First-principles data

Ba2Y2Sc6In4O3 (space group I4/mmm) by DFT (r2SCAN) => density ρ 5.26 g cm⁻³, decomposition energy (negative if stable) 56 meV atom⁻¹, cohesive energy (E_coh) 4.66 eV per atom, electronic density of states at the Fermi level N(EF) 0.28 per eV per atom
BN (space group P63mc) by r²SCAN+rVV10 (remark: no self-trapped carrier was found) => self-trapping energy EST of a hole 0.00 eV
BaSrSF2 (space group P3m1) by an estimate of Ce³⁺'s light (r²SCAN+U ΔSCF and a learned potential's force constants, scaled to measurement) => estimated Eem (Ce³⁺, 5d→4f) 3.04 eV
Th₂SnO₅ (space group P4/nmm) by DFT (r2SCAN) => incompressibility 80 GPa
SnGe3Te4 (space group R3m) by r²SCAN+rVV10 => incompressibility 34 GPa; vs measured: SnGe3Te4 (alloy, R3m): bulk modulus 34 GPa (resonant ultrasound spectroscopy at room temperature)
LiRh4In5 (space group Cmmm) by r²SCAN+rVV10 => volume 16.4 Å³/atom
Cs₂Rb₆K₄Na₂Si₄Te₃F₂₄ (space group R3̄m) by hybrid DFT (HSE06) => calculated Eg (direct) 2.95 eV, calculated band gap in the presence of spin-orbit coupling 2.72 eV
Sr₁₉In₂Sn₁₉O₄₀ (space group C2) by HSE06+D3 => calculated band gap in the presence of spin-orbit coupling 0.66 eV, density ρ 5.04 g cm⁻³, decomposition energy (negative if stable) 235 meV atom⁻¹